When Au2PbBr4 in P-1, no. 2 is calculated with r2SCAN+rVV10, the magnetic moment is 0.00 μB per atom. When Mn3Ru in Cmcm is calculated with r2SCAN, the magnetic moment is 0.97 μB per atom. When Al4TiSc in F-43m, no. 216 is calculated with r2SCAN, the magnetic moment is 0.15 μB per atom. We ran PBE on VAgP2Se6 in C2, no. 5 and found that its magnetic moment is 0.20 μB per atom. Experiment gives it a saturation moment per atom of 0.15 μB (isothermal magnetization). We ran r2SCAN on PdCuBa2O4 in P21/m, no. 11 and found that its magnetic moment is 0.00 μB per atom. When matlockite (PbClF) in P4/nmm is calculated with r2SCANh, the magnetic moment is 0.00 μB per atom. When In2BaAs2 in P63/mmc, no. 194 is calculated with r2SCAN, the magnetic moment is 0.00 μB per atom. When TlScAlF7 in Pm is calculated with r2SCAN+rVV10, the magnetic moment is 0.00 μB per atom. When double perovskite TaLa2LiO6 is calculated with PBE, the magnetic moment is 0.00 μB per atom. We ran r2SCAN+rVV10 on HgFr4Sb2 in R-3m, no. 166 and found that its magnetic moment is 0.00 μB per atom. We ran r2SCAN on Eu2SeF2 in P-3m1 (remark: the magnetic order is undecided) and found that its magnetic moment is 2.80 μB per atom. When Mn2Ni6H in P-3m1 is calculated with r2SCAN, the magnetic moment is 1.21 μB per atom. When Mn2O3H3I in P21/m, no. 11 is calculated with r2SCAN, the magnetic moment is 0.00 μB per atom. We ran r2SCAN on MgCs2F4 in I4/mmm, no. 139 and found that its magnetic moment is 0.00 μB per atom. We ran r2SCAN on RhBaNaH6 in F-43m, no. 216 and found that its magnetic moment is 0.00 μB per atom. When MgPm2O4 in Pbam, no. 55 is calculated with r2SCAN (remark: 4f moments left out), the magnetic moment is 0.00 μB per atom. We ran r2SCAN+rVV10 on Cu3K3As2 in R-3m, no. 166 and found that its magnetic moment is 0.00 μB per atom. When TiAcLiO4 in P4/nmm, no. 129 is calculated with r2SCAN, the magnetic moment is 0.00 μB per atom. We ran r2SCAN+D4 on sulfur(II) fluoride in P21, no. 4 and found that its magnetic moment is 0.00 μB per atom. When FeAgNa2Cl6 in P21/c, no. 14 is calculated with r2SCAN+U+rVV10, the magnetic moment is 0.00 μB per atom. We ran r2SCAN on RuTaP in F-43m, no. 216 and found that its magnetic moment is 0.00 μB per atom. When YNiAl4Ge2 in R-3m is calculated with PBE, the magnetic moment is 0.00 μB per atom. We ran PBE on InSiTe3 in R-3, no. 148 and found that its magnetic moment is 0.00 μB per atom. We ran HSE06 on lithium antimony hexafluoride in R-3, no. 148 and found that its magnetic moment is 0.00 μB per atom.